Simulation summary

Cu₂SSe (P3m1, No. 156), +2% biaxial strain in the (0001) plane / DFT (PBEsol) / atomic volume: 18.4 Å3/atom
3C-silicon carbide (F4̄3m, No. 216), at 10 GPa / PW91 / total (electronic + ionic) dielectric constant: 10.1; vs experimental value: SiC (3C, F-43m) at ambient pressure: static permittivity = 9.7 (298 K)
ZrO2 (Pca21) / DFT (PBE) / unit-cell parameter a: 5.324 angstrom / lattice constant b: 5.102 angstrom / unit cell dimension c: 5.130 angstrom / density: 5.873 g cm⁻³ / average nearest-neighbour interatomic distance: 2.077 angstrom; vs experimental value: a = 5.26, b = 5.068, c = 5.077 Å (diffraction, on the paper's own axes); ZrO2 (phase not stated): density = 6.1 g/cm³ (ceramic, hot isostatically pressed)
Mn4ZnO8 (C2/m) / DFT (PBE) / maximum atom-resolved spin moment: 3.379 Bohr magnetons
Nb₂Ta₃C₅ (C2/m, No. 12) / PET-MAD-S 1.6 (machine-learned potential) / Voigt–Reuss–Hill shear modulus: 125.7 GPa / polycrystalline Young's modulus (Hill): 320.7 GPa / Poisson's ratio νH in the Hill approximation: 0.275 / vL (polycrystal): 5.883 km/s / S-wave velocity of the polycrystalline material: 3.276 km/s / θD^el: 485.8 K
CaZnO₂ (R3m, No. 160) / rigid-ion Morse (force field) / c11: 111.8 GPa / c12: 70.13 GPa / c13: 74.63 GPa / c33: 203.7 GPa / c44: -4.40 GPa
Bi₂Sb₂Se₃Te₃ (R3m, No. 160), +2% biaxial strain in the (0001) plane, other dimensions held / PBE+D3(BJ) / average nearest-neighbour interatomic distance: 3.006 angstrom / minimum first-shell distance around Bi: 2.907 angstrom / longest center-to-vertex distance in the Bi coordination polyhedron: 3.089 angstrom
S (P3121) / DFT (PBE) (remark: doubtful: it relaxed to a cell whose proportions differ from the given one's by over 8%) / hole effective mass (harmonic mean over directions): 1.652 mₑ
MgInAlO4 (R3m), at 3 GPa / HSE06 hybrid DFT / calculated direct band gap: 4.393 eV
NiCo₂Si₃ (P4/mmm, No. 123) / DFT (PBE) / DOS within ~0.2 eV of EF: 0.653 states/eV per atom
V₂MoRu (Fm3̄m, No. 225) / SCAN / DOS within ~0.2 eV of EF: 0.394 states/eV per atom
TiSnSe₂S₂, two-dimensional (2D) nanosheet, on the lattice of ZrSnSe2S2 / DFT (PBEsol) / DOS within ~0.2 eV of EF: 0.172 states/eV per atom
lanthanum tantalate (Cmc2₁, No. 36), +2.4% biaxial strain in the (001) plane / PET-OMAD-S+D3(BJ) (machine-learned potential) / E_strained − E_unstrained: 12.37 meV/atom / mean biaxial stress (tension positive): 5.816 GPa
ZrSnS₂Se₂ (C2, No. 5) / GW (G0W0@PBE) / calculated direct band gap: 2.188 eV
Ba₂HfRuO₆ (P4/mmm, No. 123), +1.6% biaxial strain in the (001) plane, other dimensions held / HSE03 (remark: not the ground state; doubtful: the k-mesh, or the interpolation on it, may be too coarse) / magnetic moment: 0.21 μB/atom
Ta6BSi2 (P-62m) / r2SCAN meta-GGA / atomic volume: 15.3 Å3/atom
TiSi₂O₆ (C2, No. 5), -1.5% biaxial strain in the (001) plane / DFT-LDA / atomic volume: 12.8 Å3/atom
L10 NiFe (P4/mmm, No. 123), -0.75% uniaxial strain along [001] / EAM (force field) / atomic volume: 10.3 Å3/atom; vs experimental value: unstrained NiFe (P4/mmm): volume = 11.49 Å³/atom (diffraction)
Re₂CoB₂ (P4/mbm, No. 127) / SevenNet-0 (machine-learned potential) / formation energy from the elements: -0.19 eV/atom
AlB2-type NbB2 (P6/mmm) / RPBE / DOS within ~0.2 eV of EF: 0.343 states/eV per atom / avg. Fermi velocity vF: 8.134 10⁵ m/s
Pt₅Ni₃Ge₂Si₆ (Pm, No. 6) / r2SCAN meta-GGA / DOS within ~0.4 eV of EF: 0.281 states/eV per atom
Ti2S3Te (P3m1), -1% biaxial strain in the (0001) plane / DFT-LDA / DOS within ~0.2 eV of EF: 0.685 states/eV per atom
TaIr₃O₈ (Cmmm, No. 65), -2.25% uniaxial strain along [001] / SevenNet-l3i5 (machine-learned potential) / atomic volume: 11.3 Å3/atom
Al₃As₂Sb (P3m1, No. 156), +0.75% uniaxial strain along [1-100] / DFT (PBEsol) / atomic volume: 25.1 Å3/atom
rock-salt sodium fluoride (Fm3̄m, No. 225) / HSE06@PBE / calculated Eg: 8.74 eV; vs experimental value: band gap = 12.0 eV (rock-salt, approximate)
wurtzite InN (P63mc), +1.5% biaxial strain in the (0001) plane / TPSS / E_strained − E_unstrained: 4.362 meV/atom / mean biaxial stress (tension positive): 3.300 GPa
Co2Ge (Pnma) / DFT (PBE) (remark: doubtful) / formation energy from the elements: -0.14 eV/atom
V3Al2N (P4132) / DFT (PBE) (remark: doubtful: it includes the strain energy of another functional's geometry) / formation energy from the elements: -0.62 eV/atom
PbSrHf₂O₆ (Fm3̄m, No. 225) / DFT-LDA / calculated direct band gap: 3.237 eV
Re₂MoO₉ (P4/mmm, No. 123), +4.5% biaxial strain in the (110) plane, other dimensions held / DFT-LDA / DOS within ~0.4 eV of EF: 0.194 states/eV per atom / E_strained − E_unstrained: 86.02 meV/atom / mean biaxial stress (tension positive): 21.20 GPa
Ca₂FeSbO₆ (P2₁/m, No. 11), +1.5% biaxial strain in the (100) plane / DFT (PBE) (remark: not the ground state) / atomic volume: 12.3 Å3/atom
ZnSnO₂ (P4mm, No. 99) / rev-vdW-DF2 (remark: without LO-TO splitting) / highest-frequency Γ mode without LO–TO splitting: 520 cm⁻¹